Simulation summary

half-Heusler GePtTi [F4̄3m] (+2% axial strain along [111] at fixed cross-section) was studied in HSE06 hybrid DFT, where its calculated minimum vertical band gap equals 2.459 eV.

Cs₂O₆SnTe [R3] was studied in DFT (PBEsol), where its cell volume per atom equals 19 Å^3/atom.

F₆SnSr [P312] ([112̄0]–[11̄00] shear strain: +5.4%) was studied in r²SCAN+D3(BJ)-ATM (remark: without LO-TO splitting), where its highest optical phonon frequency at Γ equals 591 1/cm.

Within PBE0+SOC, Ag₆N₂O₆SSe [R3] is found to have a calculated band gap Eg of 3.1 eV.

CsNdSe₂ [R3̄m] (constrained to the CsNdS₂ lattice) was studied in HSE06 hybrid DFT (remark: doubtful), where its calculated band gap Eg equals 2.3 eV.

Within PET-OMAD-S (machine-learned potential), Cd2PbSe2S2 [Fmm2] is found to have a modulus of rigidity (Hill average) of 12.18 GPa, a Hill-averaged Young's modulus of 31.58 GPa, a Poisson's ratio from the Hill-averaged bulk and shear moduli of 0.296, a longitudinal wave velocity of the polycrystalline aggregate of 2.728 km s⁻¹, a polycrystalline transverse sound velocity of 1.468 km s⁻¹ and a Debye characteristic temperature from elastic data of 161.8 K.

Ag4Au2TaNbS8 [P-4m2] was studied in PET-MAD-S 1.6 (machine-learned potential), where its cell volume per atom equals 27 Å^3/atom.

ordered Sc₀.₅Ga₀.₂₅Al₀.₂₅N [P4/mmm] (external pressure of 5 GPa) was studied in M08-HX, where its calculated minimum vertical band gap equals 4.755 eV.

Within DFT (PBEsol), K₂SnSrTe₄ [I4̄2m] is found to have an E_f of -0.9 eV/atom.

Within r²SCAN+rVV10, Br₃PbTl [R3c] is found to have a hole conductivity effective mass (directional harmonic mean) of 0.485 m₀.

Within SCAN+rVV10, Hf3Bi [Pm-3n] is found to have an E_f of -0.1 eV/atom.

Ca2OSe [I-42d] was studied in HSE06 hybrid DFT, where its E_f equals -2.4 eV/atom.

RhY₃Zn₂ [P4/mmm] was studied in PET-OMat-S (machine-learned potential), where its modulus of rigidity (Hill average) equals 25.91 GPa, its Hill-averaged Young's modulus equals 69.23 GPa, its single-crystal elastic constant C11 equals 95.51 GPa, its single-crystal elastic constant C12 equals 58.43 GPa, its single-crystal elastic constant C13 equals 57.22 GPa and its single-crystal elastic constant C33 equals 95.58 GPa.

V2Sn [I4/mmm] (at 6 GPa) was studied in HSE06 hybrid DFT, where its cell volume per atom equals 15 Å^3/atom.

In₅N₄P [R3m] (uniaxial [0001] strain of -0.75%) was studied in PET-OMat-S (machine-learned potential), where its cell volume per atom equals 18 Å^3/atom.

Al₂Nb [P2/m] was studied in HSE06 hybrid DFT, where its DOS near EF (about ±0.2 eV) equals 0.424 states/eV per atom.

Within r²SCAN+D3(BJ)-ATM, CaMgO₆SrTe [Cm] (remark: doubtful: it includes the strain energy of another functional's geometry) is found to have an E_f of -2.6 eV/atom.

Co₃RuSr₈ [Pm3̄m] (constrained to the Sr₈RuIr₃ lattice) was studied in r2SCAN meta-GGA (remark: doubtful), where its net magnetic moment μ equals 0.4 Bohr magnetons per atom.

Experimentally, unstrained HgSe (F-43m) has a volume of 28.07 Å³/atom (diffraction). zinc-blende mercury selenide [F4̄3m] (uniaxial [111] strain of -0.5%) was studied in DFT-LDA, where its cell volume per atom equals 28 Å^3/atom.

Within PET-OMat-S (machine-learned potential), ordered Cs₀.₅K₀.₅NaSe [P4mm] is found to have a cell volume per atom of 33 Å^3/atom.

Within r2SCAN meta-GGA, NbVW [P3̄m1] ([0001]–[11̄00] shear strain: +1.8%) is found to have a mean nearest-neighbour distance of 2.683 Å, a distance from niobium to the closest atom in its first coordination shell of 2.664 Å and a largest Nb–ligand distance in the first coordination shell of 3.203 Å.

Within DFT (PBEsol), TaW2N3 [R32] is found to have a bulk elastic modulus of 390 GPa.

AuGe₂LaPd [I4̄m2] was studied in r2SCAN meta-GGA, where its ab-plane electron-phonon resistivity at 300 K equals 28.75 uOhm cm, its ρph(300 K) along c equals 13.37 uOhm cm, its electron-phonon coupling parameter equals 0.518 and its electronic MFP λe (T = 300 K) equals 6.941 nm.

Within DFT (PBEsol), BeHg3S2Se2 [Fmm2] is found to have a cell volume per atom of 23 Å^3/atom.